Simulation summary

Compound & Symmetry & System & Functional & Remark & Result & experiment \\
\hline
RuAu2O2F4 & C2/m & - & LDA & - & ΔH$_f$ -1.00 eV atom⁻¹ & - \\
WMoCo3Al3 & Pmm2 & - & HSE06 & - & net spin moment 0.77 μB/atom & - \\
CdN$_4$H$_8$Cl$_2$ & C2/m & - & PET-OMat-S+D3(BJ) (machine-learned potential) & - & cell volume per atom 10.2 Å^3/atom & - \\
Ga$_3$Al$_2$As$_4$Sb & Cm & - & PET-OMat-S (machine-learned potential) & - & isotropic shear modulus μ (Hill approximation) 36.55 GPa; Young's modulus (Voigt–Reuss–Hill average) 90.73 GPa; ν$_{VRH}$ 0.241; empirically predicted hardness H$_V$ 5.519 GPa; longitudinal sound velocity v$_l$ (polycrystalline) 4.841 km/s; v$_t$ (polycrystal) 2.827 km/s & - \\
Mo$_2$VReTe$_8$ & Imm2 & under biaxial strain of +2% in the (010) plane & r2SCAN+rVV10 & - & cell volume per atom 26.3 Å^3/atom & - \\
Hf$_2$ZrSe$_4$Te$_2$ & P$\bar{3}$m1 & under biaxial strain of +1% in the (0001) plane & rev-vdW-DF2 & - & DOS within ~0.2 eV of E$_F$ 0.196 states/eV per atom; ΔE vs. the undeformed cell 1.870 meV atom⁻¹; direction-averaged in-plane stress σ$_{ip}$ (positive for tension) 1.130 GPa & - \\
CmPt$_2$ & Fd$\bar{3}$m & at 3 gigapascals & r²SCAN & without LO-TO splitting & highest phonon wavenumber at q = 0 (without LO–TO splitting) 228 cm^-1 & - \\
RbAgHgSe$_2$ & I$\bar{4}$m2 & - & PET-OMAD-S (machine-learned potential) & - & isotropic shear modulus μ (Hill approximation) 9.32 GPa; Young's modulus (Voigt–Reuss–Hill average) 25.02 GPa; elastic constant C$_{11}$ 58.54 GPa; elastic constant C$_{12}$ 13.37 GPa; elastic constant C$_{13}$ 16.64 GPa; elastic constant C$_{33}$ 34.59 GPa & - \\
Pb$_2$SeS$_3$ & Pmc2$_1$ & - & LAK & doubtful: it includes the strain energy of another functional's geometry & ΔH$_f$ -0.46 eV atom⁻¹ & - \\
Zr$_4$PbSiN$_2$ & P2/m & - & r²SCAN & - & ΔH$_f$ -1.08 eV atom⁻¹ & - \\
Tl$_2$FeF$_5$ & P4/mmm & - & PET-OMat-S (machine-learned potential) & - & cell volume per atom 20.2 Å^3/atom & - \\
SrPtH4 & Immm & +2.25% shear strain between [001] and [100] & HISS & - & calculated bandgap energy 2.85 eV & - \\
Cd$_2$Hg$_2$ZnSe$_5$ & I$\bar{4}$m2 & ε_[001] = +2%, uniaxial & Stillinger-Weber (force field) & - & cell volume per atom 27.0 Å^3/atom & - \\
YbZn & Pm-3m & on the lattice of YbPt & r²SCAN & doubtful & average nearest-neighbour interatomic distance 2.979 Å; average Zn-site bond length (8 nearest neighbors) 2.979 Å & - \\
Ru$_2$IrCo$_3$Ni$_2$ & Pmmm & under biaxial strain of +1.5% in the (001) plane & LDA & - & DOS within ~0.2 eV of E$_F$ 1.383 states/eV per atom; spin polarisation near the Fermi level -11.93 %; maximum site-projected spin moment 1.405 μ_B & - \\
chalcopyrite AgAlS2 & I-42d & -1% biaxial strain in the (100) plane & HSE06 & - & calculated bandgap energy 3.18 eV & unstrained AgAlS2 (I-42d): band gap = 3.19 eV (single crystal, 300 K, thermoreflectance) \\
Sr$_3$TiGeO$_7$ & I4mm & - & MACE-MPA-0+D3(BJ) (machine-learned potential) & - & ΔH$_f$ -2.98 eV atom⁻¹ & - \\
Mn$_2$Rh$_3$Sb & P$\bar{3}$m1 & +3% (0001) biaxial strain, out-of-plane dimension fixed & PET-OMat-S (machine-learned potential) & - & ΔE vs. the undeformed cell 30.44 meV atom⁻¹; direction-averaged in-plane stress σ$_{ip}$ (positive for tension) 9.947 GPa & - \\
Zr2TiTaS8 & P-3m1 & on the lattice of Zr2TiVS8 & r2SCAN+D3(BJ) & - & average nearest-neighbour interatomic distance 2.499 Å; average Ta-site bond length (6 nearest neighbors) 2.494 Å & - \\
Mg5Se4Te & R3m & - & PET-MAD-S 1.6 (machine-learned potential) & - & ΔH$_f$ -1.38 eV atom⁻¹ & - \\
Ca$_3$NiMnO$_6$ & R$\bar{3}$c & - & PBEsol & not the ground state; doubtful: two programs disagree under PBEsol & median photon energy of the optical transitions 5.639 eV & - \\
LaYO$_3$ & R3 & - & PBEsol & - & cell volume per atom 15.6 Å^3/atom & - \\
Ca2AuCu4As3 & P-4m2 & +2.4% biaxial strain in the (001) plane & r²SCAN & - & cell length a 4.246 Å; c 10.05 Å; density ρ 6.930 g/cm^3; average nearest-neighbour interatomic distance 2.577 Å; shortest Cu–neighbor distance in the first coordination shell 2.327 Å; longest Cu bond length in the first coordination shell 2.523 Å & - \\
CaC2 & I4/mmm & - & WC & - & calculated bandgap energy 1.10 eV & - \\